Computed values

Compound  Symmetry  Case  experiment  Functional  Remark  Result
ZnInPS  R3m  substitutional Ag on the Zn site (AgZn), 1 out of 7  -  r2SCAN+D3(BJ)-ATM  -  ΔE_sub 1.81 eV
Nb2Se3  P3m1  -  -  LDA  doubtful: it includes the strain energy of another functional's geometry  formation energy from the elements -0.87 eV atom⁻¹
Sr6RhSb2  -  (10-10) surface slab, film thickness ~8 Å, plane indexed on the ordered lattice, Ca replacing the outermost Sr atoms  -  r²SCAN  -  electronic density of states near the Fermi level (within about 0.2 eV) 0.558 states/eV per atom
Sr4Li4Cu3AgO8  Pm  -  -  GGA-PBEsol  -  formation energy from the elements -1.72 eV atom⁻¹
AuCoS2  P63/mmc  (11-20) surface plane, slab thickness = 8.3 Å  -  HSEsol  -  ionization potential 6.26 eV
Zr6VSb2  P31m  neutral Zr-site vacancy (v_Zr) (11-fold site), 27-atom cell, chemical potentials of the pure elements  -  HSE  doubtful: it includes the strain energy of another functional's geometry  E_f 2.90 eV
ThS2  Fm-3m  (311) surface plane, slab thickness = 11.9 Å  -  r²SCAN  -  ionization potential 5.63 eV
L12 Fe3Ge  -  substitutional Ru on the Fe site (RuFe), 1 out of 24  -  r2SCAN+rVV10  -  electronic density of states near the Fermi level (within about 0.4 eV) 0.493 states/eV per atom; spin polarisation near the Fermi level -8.50 %; largest on-site spin moment 2.773 μB
Pt3Si  Pnma  Sb substituting for Si, 1 in 8  -  optB88-vdW  -  electronic density of states near the Fermi level (within about 0.4 eV) 0.345 states/eV per atom
LaPSe  Pnma  -  -  HSE  -  calculated min. direct gap 0.401 eV
ScNb2B6  P6/mmm  (10-10) surface plane, slab thickness = 4.6 Å  -  HSE  -  electron work function 4.77 eV
HfPdIn2  P4/mmm  neutral Hf interstitial, 32-atom cell  -  r2SCAN+SOC  -  electronic density of states near the Fermi level (within about 0.4 eV) 0.433 states/eV per atom
Pd2Cu  I4/mmm  (001) surface, 11.0 Å film  -  HSE  doubtful: it includes the strain energy of another functional's geometry  surface energy per unit area 1.50 J/m2
Co5Ga3  Cmmm  substitutional In on the Ga site (InGa) (8-fold site), 1 out of 12  -  GGA-PBEsol  -  electronic density of states near the Fermi level (within about 0.4 eV) 0.992 states/eV per atom; spin polarisation near the Fermi level -40.04 %; total spin moment per cell 17.21 μB; largest on-site spin moment 1.711 μB
Ru3Al2Ge  P2/m  -  -  PET-MAD-S 1.6 (machine-learned potential)  -  mean atomic volume 13.3 A^3/atom
Y2TaNbN4O2  C2  -  -  vdW-DF2  -  mean atomic volume 13.3 A^3/atom
SrSc4Zn5  P4/mmm  (101) surface plane, slab thickness = 10.0 Å  -  r²SCAN  -  surface energy per unit area 1.38 J/m2
Ti3NbC2N2  Pm  -  -  GGA-PBEsol  -  electronic density of states near the Fermi level (within about 0.4 eV) 0.349 states/eV per atom
Mo5WIr4Ni2  Cm  -  -  MACE-MPA-0 (machine-learned potential)  -  mean atomic volume 14.4 A^3/atom
NdPdSb2  P4/nmm  substitutional Pt on the Pd site (PtPd), 25% Pt-doped  -  GGA-PBEsol  -  average distance from the dopant site to its 4 nearest neighbors 2.702 Å
Rh2O3(II)-type Al2O3  -  substitutional Zn on the Al site (ZnAl), 1 out of 16  undoped Al2O3 (R-3c): band gap = 8.8 eV  DD-r2SCANH  -  calculated largest eigenvalue gap in the neighborhood of the Fermi level 6.675 eV; calculated energy separation between the highest filled and lowest empty states 2.013 eV; total spin moment per cell 1 μB; largest on-site spin moment 0.371 μB
WMoRu5Ir  Amm2  -  -  HISS  -  mean atomic volume 13.7 A^3/atom
In4NP2As  P1  substitutional Fe on the In site (FeIn) (site 3 of 4), 1 out of 16  -  HSE  doubtful: the moment doesn't fit the electron count, so bands are partly filled on this k-mesh  calculated energy separation between the highest filled and lowest empty states 0.000 eV; total spin moment per cell 4.754 μB; largest on-site spin moment 3.851 μB
HgZn3Te4  Pmn21  substitutional Ag on the Hg site (AgHg), 1 out of 4  -  vdW-DF3-opt2  doubtful: it includes the strain energy of another functional's geometry  ΔE_sub 0.44 eV